Calculated properties

HfSiC2 [P63mc] by PBEsol → conduction-band effective mass 0.49 m_e
Mo2PtAg [Pmm2], +2% uniaxial strain along [001], other dimensions held by PET-OMAD-S (machine-learned potential) → E_strain 6.764 meV atom⁻¹, σ (uniaxial, tension positive) 6.979 GPa
HfZr3O8 [Pmmm] by MACE-MPA-0+D3(BJ) (machine-learned potential) → volume 13.0 Å³/atom
MgZn2O3 [R3], at 5 GPa by revTPSS → conduction-band effective mass 0.22 m_e
LuAlHfO5 [Amm2] by PBEsol → volume 12.9 Å³/atom
TiNbCN [R3m] by PBE → unit-cell edge length a 3.087 Å, cell length c 15.26 Å, density 6.598 g/cc, mean nearest-neighbour distance 2.165 Å
AuAlSe2, nanosheet, +3% biaxial strain in its plane by rSCAN (remark: doubtful) → IP 5.72 eV
HfZrSi4 [F222] by r²SCAN (remark: doubtful: it includes the strain energy of another functional's geometry) → enthalpy of formation -0.50 eV per atom
GeSi3O8 [Immm], +3% biaxial strain in the (010) plane by rigid-ion Morse (force field) → minimum optical phonon frequency ω_min at the Γ point (imaginary modes negative) -154.1 cm-1
β-InGaO3, +1.6% biaxial strain in the (001) plane by PBEsol → unit-cell edge length a 13.21 Å, length of lattice vector b 3.284 Å, cell length c 5.963 Å, density 6.107 g/cc, mean nearest-neighbour distance 1.910 Å, shortest In nearest-neighbour distance 2.114 Å
InGa5Sc2N8 [P-42m] by PBE0+D3(BJ) → computed minimum direct energy gap 3.967 eV
CdGa2S4 [Fd-3m] by SCAN (remark: doubtful: the result may have an error that comes from the set-up or the analysis) → conduction-band effective mass 0.29 m_e [experimental value: CdGa2S4 (I-4): electron mass 0.21 m_e (single crystal, along c, 10 K, analysis of measured exciton spectra)]